formula	symmetry	system	expt.	method	result
FeSe	Pnma	-	-	r²SCAN+rVV10	magnetization M 0.00 μB per atom
TaNi3B4	P6_3/m	-	-	PBE	formation energy per atom -0.38 eV/atom
rock-salt RbI	-	-	volume 49.47 Å³/atom (diffraction)	PBE	mean atomic volume 52.5 Å3/atom
Na2Pb2Si2O9	Cmcm	-	-	r2SCAN	formation energy per atom -1.93 eV/atom
Cs2HgI4	P2_1/m	-	-	HSE06	calculated Eg^dir 2.83 eV
SrF	Pm-3m	spin-paired calculation	-	PBE	mass density 3.78 g/cc; crystal binding energy relative to isolated atoms 3.27 eV/atom; DOS at the Fermi level 1.23 per eV per atom
hexagonal perovskite RbMgH3	-	-	-	GW (G₀W₀@r²SCAN)	calculated band gap 5.26 eV
Na2RuOsO6	P21/c	-	-	r2SCAN	largest local moment 1.28 Bohr magnetons; saturation magnetisation μ_0M_s 0.00 T; abs(P(EF)) 0.0 %; energetic preference for ferromagnetism over the lowest-lying alternative ordering -126 meV per magnetic atom
RaTe2	C2/c	temperature: 300, doping: 20	-	a constant relaxation time in r²SCAN with spin-orbit coupling	CRTA Seebeck coefficient α at an n-type carrier density of 10²⁰ cm⁻³ and 300 K -215 uV/K; constant-relaxation-time thermoelectric power for 10²⁰ holes/cm³ at 300 K 230 uV/K
ThIr	Pnma	-	-	PBE	mass density 14.87 g/cc; energy relative to the most stable decomposition products 23 meV per atom; crystal binding energy relative to isolated atoms 7.79 eV/atom; DOS at the Fermi level 0.65 per eV per atom
γ-CuBr	-	-	band gap 2.96 eV (sphalerite, 298 K), density 5.17 g/cm³ (zincblende)	r²SCANh	calculated Eg^dir 1.79 eV; mass density 5.23 g/cc; energy relative to the most stable decomposition products -30 meV per atom
GaAl3P4	P6_3mc	-	-	r²SCANh	magnetization M 0.00 μB per atom
FeO	C2/c	-	FeO (R-3m): volume 10.05 Å³/atom (10 K, diffraction)	r²SCAN+U	mean atomic volume 10.5 Å3/atom
BiF5	I4/m	-	-	HSE06	calculated band gap 4.17 eV
NaAuSO4	C2/c	-	-	r2SCAN	calculated Eg^dir 2.07 eV
AgBiS2	P3_121	-	AgBiS2 (matildite, P-3m1): density 6.9 g/cm³ (measured density)	r²SCAN+rVV10	mass density 6.99 g/cc; energy relative to the most stable decomposition products -5 meV per atom; crystal binding energy relative to isolated atoms 3.30 eV/atom